{"formula": "corundum-type titanium(III) oxide", "xc": "SCAN", "remark": "doubtful: it includes the strain energy of another functional's geometry", "energy of formation [eV per atom]": -3.2, "experiment": "formation enthalpy = -1518 kJ/mol"}
{"formula": "hexagonal zirconium carbide", "sg": "P63/mmc, no. 194", "case": "B_C, on 1 of 16 sublattice sites", "xc": "SevenNet-l3i5 (machine-learned potential)", "substitution energy [eV]": 1.5}
{"formula": "monoclinic NiNbO4(0 0 1) surface", "sg": "P2/c, no. 13", "case": "9.9 Å thick film", "xc": "r²SCAN", "ionization potential [eV]": 7.6}
{"formula": "rhombohedral rubidium tin bromide", "sg": "R-3m, no. 166", "xc": "PBE", "volume [Å³ per atom]": 40}
{"formula": "tetragonal Fe4CoPt5(1 1 0) surface", "sg": "P4/mmm, no. 123", "case": "5.7 Å thick film", "xc": "PBEsol", "net moment [μB per atom]": 1.6}
{"formula": "trigonal GaAl2P3(11-20) surface", "sg": "P3m1, no. 156", "case": "7.8 Å thick film", "xc": "PBE", "mean distance to the nearest neighbour [Å]": 2.349, "distance between the film's outermost nuclei [Å]": 6.261, "shortest distance between two atoms [Å]": 2.336}
{"formula": "orthorhombic W2MoSi6(0 0 1) surface", "sg": "C222, no. 21", "case": "19.8 Å thick film", "xc": "r²SCAN", "mean distance to the nearest neighbour [Å]": 2.519, "distance between the film's outermost nuclei [Å]": 17.71, "shortest distance between two atoms [Å]": 2.434}
{"formula": "WC-type CrC", "sg": "P-6m2", "case": "(11-20) surface, 8.0 Å film", "xc": "PW91", "remark": "doubtful: it includes the strain energy of another functional's geometry", "surface energy [J/m²]": 3.5}
{"formula": "hexagonal LiZn3(0001) surface", "sg": "P63/mmc, no. 194", "case": "4.4 Å thick film", "xc": "LDA", "work function [eV]": 3.9}
{"formula": "monoclinic Sb4SSeTe4", "sg": "Pm, no. 6", "case": "two-dimensional crystal, 2 ML", "xc": "PBE+D3(BJ)", "cleavage energy [J/m²]": 0.5}
{"formula": "cubic Ba2ZrPbO6", "sg": "Fm-3m, no. 225", "xc": "MACE-MPA-0+D3(BJ) (machine-learned potential)", "bulk modulus [GPa]": 135}
{"formula": "orthorhombic ruthenium diboride", "sg": "Pmmn, no. 59", "xc": "PET-OMat-S (machine-learned potential)", "volume [Å³ per atom]": 9, "experiment": "volume = 8.97 Å³/atom (diffraction)"}